GeInSbTe4, sheet by PBE → heat of formation -0.15 eV/atom
tetragonal AuMnSb (space group I-4m2, #119) by PBEsol → heat of formation 0.09 eV/atom
orthorhombic Mo₂RuIrO₈ (space group Cmmm, #65) by PBE → heat of formation -1.42 eV/atom
Ge3S2Se (space group I4/mmm) by LDA → heat of formation -0.29 eV/atom
trigonal Sn₂Zn₂S₃Se (space group P3m1, #156) by WC (remark: doubtful: it includes the strain energy of another functional's geometry) → heat of formation -0.47 eV/atom
orthorhombic CsNS (space group Amm2, #38) by PBEsol+D3(BJ) → heat of formation -0.14 eV/atom
beta-caesium lead iodide by r2SCAN (remark: doubtful: it includes the strain energy of another functional's geometry) → heat of formation -1.33 eV/atom [expt.: CsPbI3 (Pnma): formation enthalpy -538.9 kJ/mol (solution calorimetry in DMSO)]
orthorhombic Ni₅Si₃ (space group Cmmm, #65) by TPSS → heat of formation -0.54 eV/atom